Calculated properties

| crystal | space group | method | result | lab value |
|---|---|---|---|---|
| VWOs | Pnma, No. 62 | r²SCAN | atomic volume 14.4 A^3/atom | - |
| Mn2Fe2SiP | Pm | r²SCAN | E_f -0.46 eV atom⁻¹ | - |
| BaFeCuH6 | F-43m, No. 216 | r²SCAN | E_f 0.01 eV atom⁻¹ | - |
| HfF3 | P63/mcm | r2SCAN+rVV10 | atomic volume 14.1 A^3/atom | - |
| Ac4O5Te | I-4, No. 82 | r²SCAN | net magnetic moment μ 0.00 μB/atom | - |
| SrCuF4 | Cmc21, No. 36 | r²SCAN | E_f -3.01 eV atom⁻¹ | - |
| Pb2HfTiO6 | Pmm2, No. 25 | HSE06 | net magnetic moment μ 0.00 μB/atom | - |
| CsMnCrBr6 | P63/mmc, No. 194 | r²SCAN | E_f -1.16 eV atom⁻¹ | - |
| La2InSe4Br | Pbam, No. 55 | r²SCAN | density ρ 6.15 g cm⁻³; decomposition energy ΔE_d (compound minus competing phases) 34 meV per atom; cohesive energy E_c 4.51 eV atom⁻¹ | - |
| Sr2Fe3O6Cl | P-421m, No. 113 | r²SCAN | atomic volume 18.7 A^3/atom | - |
| RbCuFeF7 | P4mm, No. 99 | r²SCAN | E_f -2.35 eV atom⁻¹ | - |
| Ce3AcTe2F8 | P3m1 | r2SCAN+U | bulk elastic modulus 90 GPa | - |
| TlScMo2O8 | P-3m1, No. 164 | r²SCAN | net magnetic moment μ 0.00 μB/atom | - |
| VRh | Cmmm, No. 65 | r²SCAN | atomic volume 13.4 A^3/atom | VRh (P4/mmm): volume = 13.58 Å³/atom (diffraction) |
| D019 trinickel aluminide | - | r²SCAN | density ρ 7.67 g cm⁻³; cohesive energy E_c 4.79 eV atom⁻¹; total DOS at the Fermi energy 0.69 per eV per atom | Ni3Al (L1_2, Pm-3m): cohesive energy = 4.62 eV per atom; Ni3Al (Pm-3m): density = 7.5 g/cm³ |
| Sr2HgF6 | I4/mmm | r²SCAN | net magnetic moment μ 0.00 μB/atom | - |